PbGe2SSe2 (P3m1)
functional: r2SCAN
remark: doubtful: the gap is so narrow that the bands may be inverted
hole eff. mass (directional harmonic avg.): 0.112 m_e

Ru4Ba2As3P (Amm2, #38)
functional: r2SCAN
formation energy: -0.9 eV atom⁻¹

InSb-I
functional: PBEsol
modulus of rigidity (Hill average): 21.24 GPa
modulus of elasticity (Hill average): 54.89 GPa
C11: 62.85 GPa
C12: 34.56 GPa
C44: 27.90 GPa
Poisson's ratio (Hill): 0.292
expt.: shear modulus = 22.1 GPa (isotropic average of measured elastic constants), Young's modulus = 61.9 GPa (zincblende, isotropic polycrystal average), C11 = 67.2 GPa (single crystal, 298 K, adiabatic), C12 = 36.49 GPa (zincblende, single crystal, 298 K, adiabatic), C44 = 30.2 GPa (single crystal, 300 K), Poisson's ratio = 0.298 (isotropic average of measured elastic constants)

WMoBaO6 (P312, #149)
functional: r2SCAN
density of states within about 0.4 eV of the Fermi energy: 0.266 states/eV per atom
DOS spin polarization near E_F: 99.23 %
largest atomic spin magnetic moment: 1.572 μ_B

CoTa8 (I4/mmm, #139)
functional: LDA
theoretical band gap: 0.0 eV

TaTi2S2Se4 (Cm), -1% biaxial strain in the (001) plane
functional: HSE06+D3(BJ)
density of states within about 0.2 eV of the Fermi energy: 0.324 states/eV per atom

ordered InP0.5As0.5 (P4/mmm, #123)
functional: HSE06
theoretical band gap: 0.0 eV

CdZr3O (Cmcm)
functional: PBEsol
density of states within about 0.2 eV of the Fermi energy: 0.689 states/eV per atom
modulus of rigidity (Hill average): 64.25 GPa
modulus of elasticity (Hill average): 166.0 GPa
Poisson's ratio (Hill): 0.292
polycrystalline longitudinal elastic wave velocity v_l: 5.388 km/s
transverse wave speed c_T in a polycrystalline solid: 2.920 km/s